DFT results

Calculations on tetragonal ZnNaKTe2 (space group I-4m2, #119) with vdW-DF3-opt1 (remark: without LO-TO splitting) yield an ω_max(Γ) of 240 cm⁻¹. Calculations on InGeS3 (space group C2/m) (-3% biaxial strain in the (001) plane) with r²SCAN+D3(BJ) (remark: without LO-TO splitting) yield an ω_max(Γ) of 446 cm⁻¹. Calculations on rhombohedral germanium selenide (space group R-3m, #166) (on the lattice of GeTe) with LDA (remark: without LO-TO splitting) yield an ω_max(Γ) of 214 cm⁻¹. Experiment gives unstrained GeSe (gamma, hexagonal layered, P63mc) a highest zone-centre phonon of 269 cm⁻¹ (Raman spectroscopy). With HSE06, we obtain for orthorhombic PbSn3Co2 (space group Fmm2, #42) (remark: without LO-TO splitting) an ω_max(Γ) of 215 cm⁻¹.